Calculated properties

Task: estimate the PW91 result for a (101) slab of CoNiSi4 (space group P4/mmm) (12.4 Å thin film) (remark: doubtful: it includes the strain energy of another functional's geometry).
Answer: E_surf 1.27 J/m^2

Q: What does LDA give for a (10-10) slab of hexagonal PtPb (15.2 Å thin film)?
A: The work function φ is 4.33 eV.

Task: estimate the MACE-MPA-0+D3(BJ) (machine-learned potential) result for SrPbZr2O6 (space group P4mm).
Answer: highest Γ-point phonon frequency of the simulation cell 762.8 cm-1

Q: What does r²SCAN give for a (11-20) slab of In2AlAs2Sb (space group P3m1) (6.5 Å thin film)?
A: The ionization potential (IP) is 5.19 eV.

Q: What does GGA-PBEsol give for a film with its surfaces parallel to the (10-10) planes of ZrN (zirconium nitride) (t ≈ 11 Å, outermost N atoms replaced with P)?
A: The average nearest-neighbor distance is 2.315 angstrom, the thickness between the outermost atoms is 11.17 angstrom and the nearest-neighbour distance from a substitution site to the rest of the slab is 2.595 angstrom.

Task: estimate the PW91 result for a (110) slab of ordered Cd0.5Zn0.5Te (space group I-42d) (6.7 Å thin film) (remark: doubtful: it includes the strain energy of another functional's geometry).
Answer: E_surf 0.24 J/m^2

Task: estimate the GGA-PBEsol result for a neutral nitrogen vacancy defect (Vac_N) (next to 1 In and 5 Sc) in ordered Sc0.75In0.25N (space group Cmmm) (32 atoms per supercell).
Answer: mean radial displacement of the defect's first coordination shell (positive outward) 0.045 angstrom and maximum host-atom displacement Δr_max 0.225 angstrom

Task: estimate the r²SCAN result for the (110) surface of zinc-blende GaAs (space group F-43m) (4.1 Å film).
Answer: calculated direct gap Eg,dir 2.082 eV
Experiment gives bulk GaAs (zincblende, F-43m) a band gap of 1.43 eV.

Q: What does WC give for W2CrMoO12 (space group Pmm2) (remark: doubtful)?
A: The conduction-band effective mass is 0.73 m_e.

Q: What does GGA-PBEsol give for a lead-on-indium substitution (Pb_In) in InAl2P2As (space group P3m1) (on 1 of 4 sublattice sites) (remark: doubtful: the moment doesn't fit the electron count, so bands are partly filled on this k-mesh)?
A: The net μ_spin per cell is 0.557 μ_B and the largest atomic spin magnetic moment is 0.069 μ_B.

Q: What does GGA-PBEsol give for a film with its surfaces parallel to the (110) planes of KCl (potassium chloride) (~8 Å thick)?
A: The ionization potential (IP) is 5.54 eV.

Task: estimate the PBEsol+U result for defect chalcopyrite manganese thiogallate.
Answer: largest atomic spin magnetic moment 4.280 μ_B

Q: What does GGA-PBEsol give for a carbon-on-germanium substitution (C_Ge) (site 3 of 3) in SnSi6Ge7 (space group R3) (on 1 of 21 sublattice sites) (remark: doubtful: the k-points may have missed a band edge, or a crossing of bands)?
A: The calculated widest gap in the density of states around EF is 0.423 eV and the calculated energy gap between occupied and unoccupied states is 0.423 eV.

Q: What does GGA-PBE give for a (11-20) slab of CdZn4S4Se (space group R3m) (5.9 Å thin film)?
A: The electron affinity (EA) is 3.81 eV.

Q: What does PBEsol+D3(BJ) give for Sn2GeSi3N8 (space group Pm)?
A: The calculated widest gap in the density of states around EF is 1.716 eV and the calculated energy gap between occupied and unoccupied states is 1.716 eV.

Q: What does HSE give for the (001) surface of wolframite InTaO4 (space group P2/c) (10.3 Å film)?
A: The calculated VBM–CBM gap is 4.38 eV.

Task: estimate the LDA result for a (001) slab of ZnSb2 (space group Pa-3) (9.8 Å thin film).
Answer: D(E) averaged from about 0.2 eV below to about 0.2 eV above EF 0.341 states/eV per atom

Q: What does PBE+D3(BJ) give for CuInP2Se6 (space group P-31c)?
A: The average volume per atom is 22.7 Å³ per atom.

Task: estimate the GGA-PBE result for a (110) slab of Na2SeO (space group P4/mmm) (8.2 Å thin film).
Answer: D(E) averaged from about 0.2 eV below to about 0.2 eV above EF 0.865 states/eV per atom

Task: estimate the GGA-PBEsol result for a (001) slab of orthorhombic platinum monogermanide (12.2 Å thin film).
Answer: work function φ 4.65 eV

Task: estimate the r²SCAN result for a (010) slab of TaWN2 (space group Cm) (7.6 Å thin film).
Answer: calculated VBM–CBM gap 0.00 eV

Task: estimate the GGA-PBE result for CdZn3O4 (space group Amm2).
Answer: calculated widest gap in the density of states around EF 0.392 eV and calculated energy gap between occupied and unoccupied states 0.392 eV
In experiments on CdZn3O4 (alloy, P63mc), the band gap is 2.46 eV (film, near-band-edge luminescence).

Task: estimate the LDA result for a neutral lattice vacancy (Vac_C) (site 1 of 2) in C (carbon) (space group C2/m) (pure-element reservoirs, 36-atom supercell) (remark: doubtful: it includes the strain energy of another functional's geometry).
Answer: formation energy 8.35 eV

Task: estimate the GGA-PBEsol result for a (010) slab of SrF2 (strontium fluoride) (space group Pnma) (3.8 Å thin film).
Answer: E_surf 0.43 J/m^2
When SrF2 (fluorite, Fm-3m) is measured, the surface energy is 0.356 J/m² (controlled cleavage).

Task: estimate the GGA-PBEsol result for a (110) slab of TiMoN (space group I41md) (5.9 Å thin film).
Answer: D(E) averaged from about 0.2 eV below to about 0.2 eV above EF 0.956 states/eV per atom

Task: estimate the GGA-PBEsol result for a (11-20) slab of Be2YTaSi2 (space group P-3m1) (3.7 Å thin film).
Answer: average nearest-neighbor distance 2.368 angstrom, separation of the film's two opposite outermost atomic planes 2.035 angstrom and shortest interatomic distance d_min 2.227 angstrom

Q: What does GGA-PBEsol give for a neutral gallium vacancy defect (Vac_Ga) (next to 3 As and 1 P) in In2Ga2PAs3 (space group R3m) (32 atoms per supercell)?
A: The mean radial displacement of the defect's first coordination shell (positive outward) is -0.195 angstrom and the maximum host-atom displacement Δr_max is 0.452 angstrom.

Task: estimate the LDA result for a (110) slab of cubic gallium antimonide (12.8 Å thin film).
Answer: ionization potential (IP) 4.65 eV
Experimentally, the (110) surface of GaSb (F-43m) has an ionisation energy of 4.79 eV (single crystal, (110) face, 1x1 surface).

Q: What does GLLB-SC give for a (110) slab of tetragonal silver indium sulfide (8.2 Å thin film)?
A: The calculated VBM–CBM gap is 2.55 eV.
Experimentally, bulk AgInS2 (chalcopyrite, I-42d) has a band gap of 1.9 eV (298 K, low-temperature form).

Q: What does r²SCAN give for an oxygen-on-nitrogen substitution (O_N) in cubic copper nitride (on 1 of 8 sublattice sites)?
A: The length of lattice vector a is 3.801 angstrom, the mean dopant–neighbour distance over the 6 closest atoms is 1.935 angstrom and the change in average atomic volume is 0.444 %.

Task: estimate the GGA-PBEsol result for MnIn2O4 (space group Fd-3m) (remark: not the ground state).
Answer: magnetic moment per atom 0.71 μB/atom

Q: What does PET-OMat-S (machine-learned potential) give for a neutral silicon vacancy defect (Vac_Si) (10-fold site) in HfTa2Si6 (space group C222) (pure-element reservoirs, 36-atom supercell)?
A: The formation energy is 1.79 eV.